Simulation summary

| Formula | Space group | System | Functional | Remark | Result | experiment |
|---|---|---|---|---|---|---|
| Hf3N4Nb | No. 12 | +1.2% biaxial strain parallel to (010) | DFT-PBEsol | - | longest N bond length in the first coordination shell 2.319 angstrom; strain along the (010) plane normal -0.795 % | - |
| CdPbSe2 | No. 156 | - | DFT-PBE | doubtful | harmonic average of the effective mass of holes over crystal directions 0.512 m_0 | - |
| Cr2AlC MAX phase | P63/mmc | - | DFT-PBE | - | enthalpy of formation -0.2 eV/atom | - |
| SnGe3 | I-42d | - | DFT-PBE | - | D(E) averaged from about 0.4 eV below to about 0.4 eV above EF 0.060 states/eV per atom; energy relative to the P-4m2 ordering -15.54 meV per atom | - |
| Li2NbO6Ta | No. 146 | +2.25% biaxial strain parallel to (0001) | DFT-PBE | - | E(ε) − E(0) 6.468 meV per atom; average in-plane stress (σxx + σyy)/2 (tensile > 0) 4.411 GPa | - |
| KO6ScTi2 | No. 38 | - | DFT-PBEsol | - | calculated energy band gap 2.5 eV | - |
| AlB3P4 | No. 215 | ε_[111] = +1.5%, uniaxial | GW (G₀W₀@PBEsol) | - | calculated minimum direct band gap 1.423 eV | - |
| ordered W0.5Mo0.5Se2 | - | freestanding sheet, +1% in-plane biaxial strain | revTPSS | - | calculated minimum direct band gap 1.385 eV | - |
| tetragonal PtS | - | applied [110]–[001] shear of +5.4% | GFN1-xTB (tight binding) | doubtful: it relaxed to a cell whose proportions differ from the given one's by over 8% | lowest zone-center optical phonon frequency (negative if imaginary) 75.48 cm-1 | - |
| CaHgSb | P-62m | - | DFT-PBEsol | - | D(E) averaged from about 0.2 eV below to about 0.2 eV above EF 0.347 states/eV per atom | - |
| BaCaHf2O6 | P4/mmm | - | DFT (LDA) | doubtful: it includes the strain energy of another functional's geometry | enthalpy of formation -3.8 eV/atom | - |
| B2In3N8Sc3 | No. 156 | - | MACE-MPA-0 (machine-learned potential) | - | lowest zone-center optical phonon frequency (negative if imaginary) -283.9 cm-1 | - |
| S4TiV | No. 164 | - | DFT-PBE | doubtful: it includes the strain energy of another functional's geometry | enthalpy of formation -1.1 eV/atom | - |
| SSeSn | - | freestanding sheet | DFT-PBE | doubtful | electron affinity 5.1 eV | - |
| Br2O11Te6 | No. 63 | applied [001]–[010] shear of +1.5% | DFT-r2SCAN | - | conduction-band effective mass 0.93 m_0 | - |
| NiPdSi2 | No. 11 | - | DFT-PBE | - | average volume per atom 14 Å3/atom | - |
| zinc blende ClCu | No. 216 | - | rev-vdW-DF2 | - | average volume per atom 20 Å3/atom | volume = 19.90 Å³/atom (diffraction) |
| Li2Na2OSe | No. 160 | fixed Na2Li2OTe cell | DFT-r2SCAN | - | calculated minimum direct band gap 2.046 eV | - |
| In5P2Sb3 | Imm2 | - | DFT-r2SCAN | - | average volume per atom 31 Å3/atom | - |
| ordered In0.5Ga0.5N | No. 156 | - | DFT-PBEsol | - | length of lattice vector a 3.354 angstrom; c-axis length 16.50 angstrom; mass per unit volume 6.586 g/cm^3; average distance from each atom to its closest neighbor 2.004 angstrom; minimum distance from Ga to its nearest neighbors 1.923 angstrom; longest Ga bond length in the first coordination shell 2.024 angstrom | - |
| Ba2O9PbZr3 | No. 123 | P = 5 GPa | DFT-PBE | - | calculated energy band gap 3.4 eV | - |
| NbO4V | No. 7 | - | SCAN | - | magnetic moment per atom 0.3 μ_B/atom | - |
| FeNi3 | No. 166 | P = 6 GPa | EAM (force field) | - | average volume per atom 10 Å3/atom | FeNi3 (Pm-3m) at ambient pressure: volume = 11.14 Å³/atom (diffraction) |
| CsF7FeHf | No. 63 | - | PBE+U | - | maximum local spin moment 3.800 μ_B | - |
| PtNiSi2 | Pmc21 | +1.6% biaxial strain in the (010) plane | DFT-PBE | - | E(ε) − E(0) 5.451 meV per atom; average in-plane stress (σxx + σyy)/2 (tensile > 0) 3.886 GPa | - |
| O2Ti | No. 154 | -0.75% biaxial strain parallel to (0001) | GFN1-xTB (tight binding) | - | conduction-band effective mass 2.08 m_0 | unstrained O2Ti (anatase, I41/amd): electron mass = 1 m_e (approximate) |
| anatase-type O2Sn | - | - | PET-OMat-S+D3(BJ) (machine-learned potential) | - | average volume per atom 14 Å3/atom | O2Sn (P42/mnm): volume = 11.91 Å³/atom (diffraction) |
| PbSnTe2 | No. 51 | - | DFT-r2SCAN | - | average volume per atom 34 Å3/atom | - |
| La2Mn2Ni | No. 64 | - | DFT-PBE | - | length of lattice vector a 5.263 angstrom; unit-cell edge length b 10.35 angstrom; c-axis length 7.773 angstrom | - |
| ordered MoSe1.5Te0.5 | No. 156 | ε_[11-20] = -1%, uniaxial | PBE+D3(BJ) | - | lowest zone-center optical phonon frequency (negative if imaginary) 30.37 cm-1 | - |
| HfTi3VN5 | R3m | - | SevenNet-l3i5 (machine-learned potential) | - | compression modulus 276 GPa | - |
| HfPtS4 | P3m1 | on the lattice of HfSnS4 | rev-vdW-DF2 | - | Voigt–Reuss–Hill shear modulus 18.73 GPa; Hill-averaged Young's modulus 44.43 GPa; single-crystal elastic constant C11 134.8 GPa; single-crystal elastic constant C12 26.61 GPa; single-crystal elastic constant C13 2.17 GPa | - |